Computed values

We ran DFT-PBE on rutile WO2 [P42/mnm] and found that its mass density is 10.56 g/cm³, its mean nearest-neighbor separation is 1.986 Å, its cell parameter a is 5.008 Å, its cell length c is 2.706 Å and its mean distance d_avg of the 6 nearest atoms from the W site is 2.036 Å. Experimentally, WO2 (MoO2 type, monoclinic, P21/c) has a density of 10.82 g/cm³ (X-ray).
We ran DFT-PBEsol on Zn₃S₂Se [P3m1, No. 156] and found that its static ε_r is 9.5.
We ran revPBE on AuCu3-type LuPd₃ and found that its cell volume per atom is 17.6 Å³/atom. Experimentally, it has a volume of 16.43 Å³/atom (diffraction).
We ran r2SCAN+rVV10 on CoRu [P3m1, No. 156] and found that its D(E) averaged from about 0.2 eV below to about 0.2 eV above E_F is 1.158 states/eV per atom, its spin polarisation near the Fermi level is -22.14 % and its maximum site-projected spin moment is 1.952 μ_B.
We ran MACE-MPA-0 (machine-learned potential) on Sr₄Bi₂O [I4/mmm, No. 139] and found that its lowest q = 0 optical phonon frequency ν_opt (minus sign if imaginary) is 52.71 cm^-1.
We ran PW91 on VTiSi [F-43m] and found that its D(E) averaged from about 0.2 eV below to about 0.2 eV above E_F is 0.983 states/eV per atom, its avg. Fermi velocity v_F is 3.498 10⁵ m/s, its spin polarisation near the Fermi level is -21.41 % and its maximum site-projected spin moment is 2.665 μ_B.
When CaSeS [Cc, No. 9] is calculated with DFT (LDA) (remark: doubtful), the conduction-band effective mass is 0.17 m_0.
We ran DFT-PBE on WGePt [Amm2, No. 38] and found that its D(E) averaged from about 0.4 eV below to about 0.4 eV above E_F is 0.518 states/eV per atom.
We ran DFT-PBEsol on zinc germanium nitride [P3m1, No. 156] and found that its cell volume per atom is 11.5 Å³/atom. In the lab, ZnGeN2 (Pna21) shows a volume of 11.40 Å³/atom (diffraction).
When Cu₄S₂SeTe [R3m, No. 160] is calculated with PET-OMAD-S (machine-learned potential), the bulk modulus B_0 is 80 GPa.
When TiNi₂Zn [Pmmm, No. 47] is calculated with optB88-vdW, the cell volume per atom is 12.6 Å³/atom.
We ran PET-OMat-S (machine-learned potential) on Ba₄MgZnAs₄ [I222, No. 23] (-0.75% biaxial strain in the (001) plane) and found that its strain-induced change in total energy is 0.810 meV/atom and its mean in-plane stress (negative in compression) is -0.547 GPa.